DFT results

Calculations on InGaO3 (Cm, monoclinic) with SevenNet-0 (machine-learned potential) yield a volume of 12.7 Å³/atom. Experimentally, InGaO3 (P63/mmc) has a volume of 11.42 Å³/atom (diffraction).
With PBE, we obtain for the (100) MnP-type nickel monosilicide surface (Pnma, orthorhombic) (film thickness 10.3 Å) (remark: doubtful: it includes the strain energy of another functional's geometry) a surface energy of 2.14 J/m2.
Calculations on a neutral Mg-site vacancy (next to 9 Mg and 3 Pb) in Mg5Pb (R32, rhombohedral) (24-atom supercell) with PBEsol (remark: doubtful) yield a density of states within about 0.4 eV of the Fermi level of 0.446 states/eV per atom.
With PBE+D3(BJ), we obtain for the (001) face of ferruccite (sodium fluoroborate) (Cmcm, orthorhombic) (film thickness 13.8 Å) an electron affinity of 1.29 eV.
Calculations on a two-dimensional (2D) nanosheet of In2Ga4Se3S3 (Cm, monoclinic) (2 monolayers) with PBE+D3(BJ) (remark: doubtful) yield an electron affinity of 4.41 eV.
Calculations on WVS3Te (Pmn21) with PBE+D3(BJ) (remark: doubtful) yield a density of states within about 0.4 eV of the Fermi level of 0.487 states/eV per atom.
With LDA, we obtain for InGaAl2P4 (Pm, monoclinic) a computed band gap of 1.17 eV.
Calculations on a two-dimensional (2D) nanosheet of CoNiO4 (P2/m, monoclinic) (2 monolayers) with PBE+D3(BJ) yield a work function of 7.67 eV.
Calculations on a neutral O self-interstitial in PbFCl-type zirconium oxysulfide (24-atom supercell, referenced to the pure elements) with PBE yield a defect formation energy of -0.06 eV.
Calculations on a neutral Ir-site vacancy in Lu2IrAgBi2 (R3m, rhombohedral) (24-atom supercell, referenced to the pure elements) with PBE (remark: doubtful: it includes the strain energy of another functional's geometry) yield a defect formation energy of 0.98 eV.
With r2SCAN, we obtain for the (001) FeB-type manganese monoboride surface (Pnma, orthorhombic) (film thickness 6.2 Å) a density of states within about 0.2 eV of the Fermi level of 0.498 states/eV per atom, a spin polarisation near the Fermi level of -37.02 % and a largest spin moment on one atom of 3.375 μB.
Calculations on a two-dimensional (2D) nanosheet of hexagonal gallium telluride (thickness 1 layer) with r2SCAN yield an electron affinity of 3.68 eV.
With r2SCAN, we obtain for a two-dimensional (2D) nanosheet of MgGeTi2O6 (remark: doubtful: it includes the strain energy of another functional's geometry) an energy of mixing from GeTiO3 and MgTiO3 as such sheets of -36.38 meV/atom.
Calculations on a sheet of BiSbTe3 with HSE06@PBE yield an electron affinity of 4.23 eV.
Calculations on LiAgAu2 (F222, orthorhombic) with revTPSS (remark: doubtful: it includes the strain energy of another functional's geometry) yield an energy of mixing from LiAg3 and LiAu3 in the I4/mmm structure of -28.34 meV/atom.
Calculations on the (010) face of TiSiO4 (titanium orthosilicate) (Cmmm, orthorhombic) (film thickness 9.5 Å) with PBEsol yield a mean distance to the nearest neighbour of 1.826 Å, a distance between the film's outermost nuclei of 8.660 Å and a shortest distance between two atoms of 1.720 Å.
With PBE, we obtain for TiW2 (C2/m) a shortest distance between two atoms of 2.703 Å.
Calculations on the (100) surface of Te5Se (C2) (11.8 Å film) with r2SCAN+rVV10 yield a computed smallest direct gap of 0.860 eV.
Calculations on the (11-20) ordered CsCl0.5I0.5 surface (R-3m, rhombohedral) (film thickness 10.0 Å) with LDA yield an ionization energy of 5.29 eV.
Calculations on the (001) ordered Hf0.5Ti0.5O2 surface (P-42_1m, tetragonal) (film thickness 18.5 Å) with PBEsol yield a surface energy of 1.89 J/m2.
With rSCAN, we obtain for the (010) surface of CsGeBr2Cl (Cm) (4.0 Å film) (remark: doubtful: it includes the strain energy of another functional's geometry) a surface energy of 0.11 J/m2.
With PBEsol, we obtain for LiFeN (P6_3mc, hexagonal) (remark: without LO-TO splitting) a top optical phonon of 750 cm-1.
With HSE06@PBE, we obtain for the (001) rutile hafnia surface (P4_2/mnm, tetragonal) (film thickness 9.6 Å) a computed band gap of 5.52 eV. Experimentally, HfO2 (phase not stated) has a band gap of 6.0 eV (gate dielectric).
Calculations on the (110) TaWO4 surface (I4_1md, tetragonal) (film thickness 4.9 Å) with r2SCAN yield a work function of 4.65 eV.